Computed values

At the a hybrid's calculation of manganese's light (HSE06 ΔSCF on r²SCAN+U's structure, scaled to measurement) level, KCaI3 [Cmcm, #63] shows a Mn²⁺ photoluminescence (PL) energy of 2.113 eV.
According to a hybrid's calculation of manganese's light (HSE06 ΔSCF on r²SCAN+U's structure, scaled to measurement), Ca2ZnO3 [Cmc2_1, #36] has a Mn²⁺ photoluminescence (PL) energy of 1.71 eV.
At the a hybrid's calculation of manganese's light (HSE06 ΔSCF on r²SCAN+U's structure, scaled to measurement) level, Mg2ZnO3 [Immm, #71] shows a Mn²⁺ photoluminescence (PL) energy of 1.672 eV.
According to a hybrid's calculation of manganese's light (HSE06 ΔSCF on r²SCAN+U's structure, scaled to measurement), SrCa3O4 [R-3m, #166] has a Mn²⁺ photoluminescence (PL) energy of 2.153 eV.
According to a hybrid's calculation of manganese's light (HSE06 ΔSCF on r²SCAN+U's structure, scaled to measurement), CaAlSiO4F [C2/c] has a Mn²⁺ photoluminescence (PL) energy of 2 eV.
At the a hybrid's calculation of manganese's light (HSE06 ΔSCF on r²SCAN+U's structure, scaled to measurement) level, CaZn2F6 [P-31m, #162] shows a Mn²⁺ photoluminescence (PL) energy of 2.087 eV.
At the a hybrid's calculation of manganese's light (HSE06 ΔSCF on r²SCAN+U's structure, scaled to measurement) level, corundum-type Mg4Ta2O9 [P-3c1] (ion: Mn2+) shows a Mn²⁺ photoluminescence (PL) energy of 1.631 eV.
According to a hybrid's calculation of manganese's light (HSE06 ΔSCF on r²SCAN+U's structure, scaled to measurement), Ba2ZnV2O8 [P2_1/c, #14] has a Mn²⁺ photoluminescence (PL) energy of 1.995 eV.